Simulation summary

| crystal | space group | system | theory | remark | result | measured |
|---|---|---|---|---|---|---|
| GaSm₄SbS₉ | No. 41 | at the r2SCAN geometry | r2SCANh | 4f levels left out | calculated lowest direct bandgap 3.18 eV | band gap 2.23 eV (orthorhombic) |
| In(OH)₃ (indium hydroxide) | No. 148 | - | LAK | - | average volume per atom 9 Å³/atom | - |
| CdCl2-type nickel iodide | - | at the r2SCAN+U+rVV10 geometry | r2SCAN+U+rVV10 with independent particles and G0W0's gap | - | high-frequency dielectric constant ε∞ 5.83 | - |
| Cs₄GeP₄Se₁₂ | No. 29 | using the r2SCAN-rVV10 relaxed structure | CAM-B3LYP | - | calculated VBM–CBM gap 4.7 eV | Cs4GeP4Se12 (orthorhombic): band gap 2.0 eV |
| rock-salt ThN | Fm-3m | - | rVV10 | - | cell parameter a 5.226 Å | a = 5.15 Å (diffraction) |
| BiCsGeS₄ | No. 14 | using the r2SCAN-rVV10 relaxed structure | LC-ωPBE | - | calculated lowest direct bandgap 7.27 eV | - |
| scheelite calcium tungstate | - | - | PBE0 | - | E_form -2.7 eV atom⁻¹ | formation enthalpy -1641 kJ/mol (tetragonal) |
| siderite (iron carbonate) | No. 167 | - | r2SCAN+U, under hydrostatic pressure | - | bulk modulus B0 119 GPa | bulk modulus 117 GPa (siderite, 300 K) |
| lawrencite (ferrous chloride) | - | - | PBE | - | average volume per atom 25 Å³/atom | volume 21.91 Å³/atom (diffraction) |
| C15 Co₂Nb | - | - | vdW-DF-cx | - | cell parameter a 6.655 Å | a = 6.777 Å (MgCu2 type) |
| Mo₂S₃ (molybdenum sesquisulfide) | No. 11 | - | rVV10 | - | cell parameter a 6.192 Å; lattice parameter b 3.243 Å; lattice parameter c 8.750 Å; angle between the a and c axes 102.44 ° | - |
| La₅Ge₃ | No. 193 | - | SCAN | - | cell parameter a 9.095 Å; lattice parameter c 6.758 Å | a = 8.96, c = 6.8 Å (hexagonal) |
| half-Heusler titanium cobalt antimonide | - | - | LAK | - | average volume per atom 17 Å³/atom | - |
| hashemite (barium chromate) | - | - | revTPSS | - | calculated lowest direct bandgap 3.00 eV | band gap 2.6 eV |
| P₂Se₅ (phosphorus pentaselenide) | No. 14 | - | SCAN | - | average volume per atom 28 Å³/atom | volume 26.97 Å³/atom (295 K, diffraction) |
| SnBaS₂ | No. 14 | - | vdW-DF-cx | - | calculated VBM–CBM gap 1.7 eV | band gap 2.4 eV (monoclinic) |